MACE-MPA-0 (machine-learned potential) run on InCa3 [Fm-3m], (001) in-plane biaxial strain of -2% finished: average volume per atom = 31.6 Å^3/atom
PBE run on InEu3O [Pm-3m] finished: average volume per atom = 25.5 Å^3/atom
LDA run on Pb2HfZrO6 [P4/mmm], on the lattice of Pb2HfTiO6 finished: calculated smallest valence-to-conduction band gap at the same k-point = 2.340 eV
HSE06@PBE run on MoSSe [P6_3mc] finished: calculated E_gap = 1.13 eV [experiment: MoSSe (P3m1): optical gap = 1.68 eV (film, 1 layer, photoluminescence)]